First-principles data

titanium (Ti) (No. 191), +0.5% [0001] uniaxial strain by TPSS -> V/N 16.7 Å³/atom [lab value: unstrained Ti (P63/mmc): volume 17.66 Å³/atom (diffraction)]
strontium tungsten silver oxide (Sr₂WAgO₆) (No. 12), +1.2% [001] uniaxial strain by PET-MAD-S 1.6 (machine-learned potential) -> V/N 13.7 Å³/atom
calcium silver bismuth selenide (Ca₂AgBiSe₄) (No. 10) by optPBE-vdW -> V/N 26.5 Å³/atom
copper germanide (CuGe) (No. 71) by r2SCAN -> V/N 15.4 Å³/atom
Hg3ZnSe4 (Amm2) by Stillinger-Weber (force field) -> V/N 26.7 Å³/atom
Cd3Be5S4Se4 (P3m1), at 8 GPa by r2SCAN+D4 -> V/N 17.6 Å³/atom
C₆H₁₁NO₅ (No. 1), at 2 GPa by LDA -> V/N 7.0 Å³/atom [lab value: C6H11NO5 (P1) at ambient pressure: volume 8.15 Å³/atom (150 K, diffraction)]
magnesium titanium oxide (Mg₆TiO₈) (No. 225) by CAM-B3LYP -> V/N 9.9 Å³/atom
ordered CsMg₀.₅Cd₀.₅Sb₀.₇₅As₀.₂₅ (No. 42), at 1 GPa by PET-OMat-S (machine-learned potential) -> V/N 34.7 Å³/atom
LiGeN (Pnma) by r2SCAN -> V/N 25.3 Å³/atom
strontium sodium sulfide (SrNa₂S₂) (No. 139) by PET-OMAD-S (machine-learned potential) -> V/N 22.5 Å³/atom
Ag₅CuO₂Te (No. 123) by PBEsol -> V/N 19.0 Å³/atom